We ran r²SCAN on the lanthanum zirconium oxide LaZr$_9$O$_{20}$ (P1, No. 1) and found that its theoretical band gap is 1.09 eV.

We ran r²SCAN on the Sr-Pd-Pt compound Sr$_2$PdPt$_2$ (Immm, No. 71) and found that its density is 9.63 g/cm³, its energy above competing phases is 12 meV/atom and its states at Fermi level is 0.39 per eV per atom.

When the Co-Pt compound Co$_{13}$Pt$_3$ (P-6m2, No. 187) is calculated with r2SCAN+rVV10, the largest atomic moment is 2.05 μB, the magnetisation is 1.60 T, the size of the spin polarisation at Fermi level is 67 % and the lead of parallel spins over the best other order is 127 meV per magnetic atom.

When Ti$_2$SiN (P6$_3$/mmc, No. 194) is calculated with r²SCAN, the product of λ and the phonons' mean square energy in r2SCAN is 431 meV², the logarithmic mean energy of the phonons that couple in r2SCAN is 30.4 meV and the depairing current density without defects is 0.00 MA/cm².

We ran r2SCANh on the magnesium tantalum oxide MgTa$_2$O$_6$ (P4$_2$/mnm, No. 136) and found that its formation energy is -3.15 eV per atom.

When PrSbTe (P4/nmm) (wavelength: 633, thickness: 10) is calculated with r²SCAN, the least plasma energy over polarisations is 1.19 eV, the ratio of the second-greatest to the greatest of the three principal plasma energies is 1, the reflectance at 633 nm is 34 %, the plasmonic quality −ε1/ε2 at 633 nm is 0.00, the lightness L* is 61 and the redness a* is 6.

We ran r²SCAN on the (100) In$_3$Se$_2$S$_2$ surface (C2/m, No. 12) and found that its ionization energy is 5.44 eV.

When the zinc beryllium sulfide ZnBe$_2$S$_3$ (Fdd2, No. 43) is calculated with r²SCAN, the electronic permittivity is 5.14, the lowest optical vibration at Γ is 88 cm⁻¹, the highest vibration at Γ, with the longitudinal shift is 620 cm⁻¹ and the mean frequency of the polar vibrations is 306 cm⁻¹.

We ran r²SCAN on ordered Mg$_{0.4}$Zn$_{0.6}$Se$_{0.2}$S$_{0.8}$ (I-4m2, No. 119) and found that its density is 3.51 g/cm³, its energy above competing phases is 41 meV/atom and its cohesive energy is 3.41 eV/atom.

We ran r2SCANh on α-RbN$_3$ (I4/mcm, No. 140) (remark: without LO-TO splitting) and found that its highest zone-center phonon is 2127 cm⁻¹. Experimentally, it has a highest zone-centre phonon of 2008 cm⁻¹ (infrared).

When the (31-1) surface of strontium osmium tantalum oxide Sr$_2$OsTaO$_6$ (C2/m, No. 12) is calculated with r²SCAN, the work function is 3.87 eV.

When AlZnAsS (Pmn2$_1$, No. 31) is calculated with HSE, the theoretical band gap is 2.55 eV.

We ran r2SCAN+rVV10 on the mercury cadmium sulfide Hg$_2$CdS$_3$ (Cc, No. 9) and found that its bulk modulus is 62 GPa.

We ran r2SCAN+rVV10 with independent particles and HSE06's gap, where absorption reaches 1 per μm on MgCu$_2$GeSe$_4$ (I-42m, No. 121) and found that its photon energy at which absorption reaches 1 per μm is 1.29 eV.

We ran r2SCAN+U on ZnTiVP$_3$O$_{12}$ (R3c, No. 161) and found that its volume is 12.1 Å³ per atom.

We ran r2SCAN+rVV10 on orthorhombic CuS and found that its density is 4.81 g/cm³, its energy above competing phases is 7 meV/atom, its cohesive energy is 3.89 eV/atom and its states at Fermi level is 0.28 per eV per atom. In the lab, CuS (P63/mmc) shows a density of 4.6 g/cm³ (288 to 298 K) and a cohesive energy of 670.2 kJ/mol (298.15 K, atomisation enthalpy at 298 K).